crystal & symmetry & case & functional & remark & result & lab value \\
\hline
TlBiSeTe(11-20) & R3m, #160 & 6.6 Å film & optB88-vdW & - & E_vac − E_CBM 4.3 eV & - \\
CaFI & P63/mmc & (11-20) surface, 11.0 Å film & DFT (LDA) & - & theoretical electronic band gap 3.7 eV & - \\
FeNiN & P4/mmm, #123 & neutral Vac(Ni), 24-atom cell & DFT-PBE & - & electronic DOS in a window of about ±0.4 eV centered on the Fermi energy 0.919 states/eV per atom; spin polarization P close to the Fermi level -31.63 %; M_tot per cell 19.73 Bohr magnetons; max. atomic spin moment ms 2.293 Bohr magnetons & - \\
HfGa(11-20) & P-6m2, #187 & 6.2 Å film & DFT-r2SCAN & doubtful: it includes the strain energy of another functional's geometry & specific surface energy 1.3 J/m2 & - \\
HfTiRuCu(110) & P4mm, #99 & 6.6 Å film & DFT-PBEsol & - & specific surface energy 2.0 J/m2 & - \\
rock-salt TiN & - & Se(N), 1 in 16 & DFT-PBE & - & electronic DOS in a window of about ±0.4 eV centered on the Fermi energy 0.422 states/eV per atom & - \\
SeS2 & C2, #5 & - & MACE-MPA-0+D3(BJ) (machine-learned potential) & doubtful: it relaxed to a cell whose proportions differ from the given one's by over 8% & enthalpy of mixing ΔH_mix with respect to pure P3221 selenium and P3221 sulfur 33.87 meV/atom & - \\
ordered In0.25Ga0.25Al0.5Sb & Cm, #8 & - & DFT-r2SCAN & - & cell volume per atom 31 Å3/atom & - \\
HPbOCl & C2/m, #12 & - & rev-vdW-DF2 & - & a-axis length 10.87 Å; unit-cell edge length b 4.006 Å; lattice constant c 7.240 Å; crystal density 6.138 g/cm³; average nearest-neighbor distance ⟨dNN⟩ 1.764 Å; lattice angle β of the conventional cell 117.0 degrees & a = 10.865, b = 4.006, c = 7.233 Å (crystal structure refinement, on the paper's own axes), density 6.28 g/cm³ (paralaurionite, single crystal, calculated from lattice constants, X-ray cell) \\
ordered Ge0.5Si2.5N4 & Pm, #6 & In(Si) (site 4 of 5), 1 in 10 & DFT (LDA) & doubtful: it includes the strain energy of another functional's geometry & substitution energy E_sub 6.5 eV & - \\
Cd12S9Te2Se & P31m, #157 & - & DFT-PBEsol & - & formation enthalpy -0.5 eV atom⁻¹ & - \\
orthorhombic PdSi & - & - & optB88-vdW & - & cell volume per atom 15 Å3/atom & volume 14.51 Å³/atom (diffraction) \\